Computed values

r2SCAN+rVV10 run on cubic BaSnO3 (space group Pm-3m) finished: a-axis lattice constant = 4.118 Å; vs experiment: a = 4.108 Å (cubic perovskite)
vdW-DF3-opt2 run on Cr2GeC MAX phase (space group P63/mmc) finished: a-axis lattice constant = 2.931 Å, unit-cell parameter c = 11.902 Å; vs experiment: a = 2.961, c = 12.122 Å (Cr2AlC type)
vdW-DF-cx run on orthorhombic Ba2SmInTe5 (space group Cmc21) finished: a-axis lattice constant = 4.551 Å, cell parameter along the b axis = 20.074 Å, unit-cell parameter c = 13.990 Å; vs experiment: a = 4.535, b = 20.151, c = 14.086 Å (153 K, diffraction, on the paper's own axes)
PBE+D3 run on layered LiCoO2 (space group R-3m) finished: a-axis lattice constant = 2.827 Å, unit-cell parameter c = 13.791 Å; vs experiment: a = 2.82, c = 14.06 Å (layered)
hybrid DFT (HSE06) run on orthorhombic K4Nb2S11 (space group Pca21) finished: a-axis lattice constant = 13.425 Å, cell parameter along the b axis = 7.542 Å, unit-cell parameter c = 18.300 Å; vs experiment: a = 13.107, b = 7.471, c = 17.966 Å (293 K, diffraction, on the paper's own axes)
BLYP run on orthorhombic Cs2MgGe3Se8 (space group P212121) (remark: it relaxed far from the starting structure) finished: a-axis lattice constant = 7.990 Å, cell parameter along the b axis = 14.837 Å, unit-cell parameter c = 18.583 Å; vs experiment: a = 7.663, b = 12.724, c = 17.772 Å (293 K, diffraction, on the paper's own axes)
DFT-LDA run on orthorhombic CuFe2S3 (remark: it relaxed far from the starting structure) finished: a-axis lattice constant = 5.786 Å, cell parameter along the b axis = 9.476 Å, unit-cell parameter c = 6.209 Å; vs experiment: a = 6.234, b = 11.12, c = 6.468 Å (X-ray focusing powder camera, on the paper's own axes)
revPBE run on triclinic NbBr5 (space group P-1) (remark: it relaxed far from the starting structure) finished: a-axis lattice constant = 8.798 Å, cell parameter along the b axis = 10.021 Å, unit-cell parameter c = 11.200 Å, unit-cell parameter α = 112.87 °, β = 81.76 °, angle between the a and b axes = 120.10 °